Calculated properties

Formula	Symmetry	Case	experimental value	Theory	Remark	Result
NaTiAs	P4/nmm	at the lattice parameters of NaMnAs	-	DFT (PBEsol)	-	density of states within about 0.2 eV of the Fermi level 0.860 states/eV per atom
cubic Mn3Ga	Fm-3m	uniaxial [110] strain of +4.5%	unstrained Mn3Ga (I4/mmm): ordered moment 3 μB (powder, for Mn, neutron diffraction)	DFT (PBE)	-	density of states within about 0.2 eV of the Fermi level 0.781 states/eV per atom; mean Fermi velocity 1.873 10⁵ m/s; largest spin moment on one atom 2.758 μB
SrSi	Cmcm	on the lattice of CaSi	-	DFT (PBEsol)	-	density of states within about 0.2 eV of the Fermi level 0.358 states/eV per atom; mean Fermi velocity 3.559 10⁵ m/s; Drude plasma energy (mean over directions) 2.541 eV; resistivity times mean free path, ρλ (mean over directions) 32.09 10⁻¹⁶ Ω m²
TaNb2CN2	Immm	uniaxial [010] strain of +0.5%	-	DFT (PBEsol)	-	density of states within about 0.2 eV of the Fermi level 0.428 states/eV per atom; energy relative to the unstrained cell 0.553 meV/atom; uniaxial stress, positive in tension 3.507 GPa
WVS4	-	2D sheet, ε_biax = +1.5% in plane	-	DFT (PBEsol)	-	density of states within about 0.2 eV of the Fermi level 0.481 states/eV per atom; energy relative to the unstrained cell 5.232 meV/atom; mean in-plane stress, positive in tension 2.225 N/m
Cs2HgPBr6	P4/mmm	-	-	rev-vdW-DF2	-	density of states within about 0.2 eV of the Fermi level 0.130 states/eV per atom
TiCoGe2Si2	R3m	-	-	WC	-	density of states within about 0.2 eV of the Fermi level 0.378 states/eV per atom
SnGe5Si2	R3m	at 1.5 GPa	-	DFT (PBE)	doubtful	density of states within about 0.2 eV of the Fermi level 0.023 states/eV per atom
Zr2Ti2VN5	R-3m	(0001) plane strained biaxially by +1.6%, remaining dimensions unchanged	-	r2SCAN+rVV10	-	density of states within about 0.2 eV of the Fermi level 0.488 states/eV per atom
Hf3TaC4	R-3m	-	-	DFT (PBE)	-	density of states within about 0.2 eV of the Fermi level 0.223 states/eV per atom
Au4Ge3Si3	P-6m2	at the lattice parameters of Pt4Ge3Si3	-	DFT (PBEsol)	-	density of states within about 0.2 eV of the Fermi level 0.351 states/eV per atom
Ni3Si	Pm-3m	at 2.5 GPa	-	DFT (PBEsol)	doubtful	density of states within about 0.2 eV of the Fermi level 0.444 states/eV per atom